First-principles data

* TlInSSe (P4/mmm, no. 123): PBE DOS near E_F (about ±0.2 eV) 0.497 states/eV per atom, average band velocity magnitude at E_F 7.251 10⁵ m/s
* bismuth ruthenium iron oxide (BiRuFe2O6) (R3, no. 146): PET-OMat-S (machine-learned potential) (remark: without LO-TO splitting) highest Γ-point phonon frequency 517 1/cm
* GeSc2SeTe3 (Imm2, no. 44), -0.8% [010] uniaxial strain: LAK calculated minimum vertical band gap 0.656 eV
* copper selenide (Cu3Se2) (Cmm2, no. 35), -1.2% equibiaxial strain in (001): r2SCAN maximum first-shell bond length around copper 2.617 Å, strain component in the direction normal to (001) 1.459 %
* Cs3ZnCl5 (I4/mcm): PBE conduction-band effective mass 0.44 mₑ
* Mg2Hg2OF6 (Pmmn, no. 59): PBE+D3(BJ) conduction-band effective mass 0.52 mₑ
* tin tungsten telluride (SnWTe4) (P-6m2, no. 187): revTPSS DOS near E_F (about ±0.2 eV) 0.379 states/eV per atom
* lithium lead aluminum phosphide (LiPbAlP2) (Pmmm, no. 47): r2SCAN DOS near E_F (about ±0.2 eV) 0.367 states/eV per atom
* tungsten molybdenum rhenium sulfide (W2MoReS8) (Pmm2, no. 25): GFN1-xTB (tight binding) (remark: doubtful: it relaxed to a cell whose proportions differ from the given one's by over 8%) bulk elastic modulus 56 GPa
* ScGe2GaTe5 (P3m1, no. 156): rVV10 atomic volume 29.5 Å³ per atom
* BaAlBO3F2 (P-62c, no. 190): PBE0@PBE calculated energy band gap 9.07 eV; vs observed: optical gap = 7.52 eV (UV absorption edge)
* sodium lithium vanadium oxide (NaLiVO2) (Pm, no. 6): rSCAN (remark: doubtful: it includes the strain energy of another functional's geometry) formation energy -2.00 eV/atom
* silver barium nitride (AgBa3N) (P6_3/mmc, no. 194): WC (remark: doubtful) DOS near E_F (about ±0.2 eV) 0.787 states/eV per atom
* Bi2Te2Se, sheet, -0.8% biaxial strain in its plane: PET-MAD-S 1.6 (machine-learned potential) lowest optical phonon frequency at Γ (imaginary shown as negative) 33.57 1/cm
* Ti8CN3 (P2/m, no. 10), +1.5% [010] uniaxial strain: GFN1-xTB (tight binding) (remark: doubtful: it relaxed to a cell whose proportions differ from the given one's by over 8%) atomic volume 12.4 Å³ per atom
* cubic CsSnBr3 (Pm-3m, no. 221), +0.5% equibiaxial strain in (110): PBEsol (remark: doubtful: the gap is so narrow that the bands may be inverted) hole effective mass (harmonic mean over directions) 0.028 mₑ
* RbCa4AsO3 (P-6m2, no. 187), +0.8% [0001] uniaxial strain: PBE (remark: without LO-TO splitting) highest Γ-point phonon frequency 482 1/cm
* molybdenum cobalt boride (MoCo2B4) (Immm, no. 71), +3% equibiaxial strain in (010): PBEsol DOS near E_F (about ±0.2 eV) 0.282 states/eV per atom, mean in-plane stress (negative in compression) 17.27 GPa
* In3Cl2I (P-6m2, no. 187): MACE-MPA-0 (machine-learned potential) formation energy -0.78 eV/atom
* Y-Zr-Al compound Y2Zr3Al3 (Amm2, no. 38): PBE DOS near E_F (about ±0.2 eV) 0.843 states/eV per atom
* Mn-Co compound MnCo7 (P4/mmm, no. 123), +2.4% equibiaxial strain in (001): MEAM (force field) atomic volume 11.3 Å³ per atom
* LaSi2NbO8 (I-4m2, no. 119): PET-OMat-S (machine-learned potential) atomic volume 12.2 Å³ per atom
* copper aluminum gallium oxide (Cu2AlGaO4) (P-3m1, no. 164), -2% equibiaxial strain in (0001): PBE a-axis length 2.889 Å, unit-cell edge length c 11.58 Å, mass per unit volume 5.709 g/cm3, avg. NN distance r_NN 1.896 Å, min. Al–1NN distance 1.929 Å, maximum first-shell bond length around aluminum 1.929 Å
* aluminum indium oxide (AlInO3) (R3c, no. 161), cell parameters taken from ScInO3: PBEsol (remark: without LO-TO splitting) highest Γ-point phonon frequency 547 1/cm
* CdZn5S3Se3 (P3m1): GLLB-SC hole effective mass (harmonic mean over directions) 0.389 mₑ
* zirconium oxide (ZrO2) (P4_2/nmc, no. 137): r2SCAN (remark: doubtful) atomic volume 11.3 Å³ per atom; vs observed: volume = 11.13 Å³/atom (diffraction)
* gallium aluminum arsenide (GaAl2As3) (I-4m2, no. 119): PET-MAD-S 1.6 (machine-learned potential) lowest optical phonon frequency at Γ (imaginary shown as negative) 85.88 1/cm
* tantalum tin selenide (TaSnSe4) (P2/m, no. 10), +3% [001] uniaxial strain: LDA atomic volume 24.1 Å³ per atom
* Cd2Zn3O5 (R3m): MACE-MPA-0 (machine-learned potential) atomic volume 14.1 Å³ per atom
* Ba2SrTi3O9 (P4mm), -2.4% biaxial strain in the (001) plane: r2SCAN conduction-band effective mass 0.71 mₑ
* aluminum tantalum oxide (AlTaO4) (Cmmm, no. 65): PBE hole effective mass (harmonic mean over directions) 1.685 mₑ
* titanium niobium nitride (TiNbN2) (I4_1/amd, no. 141): PBE mass per unit volume 6.875 g/cm3, avg. NN distance r_NN 2.138 Å, a-axis length 4.337 Å, unit-cell edge length c 8.669 Å, closest interatomic contact involving niobium 2.169 Å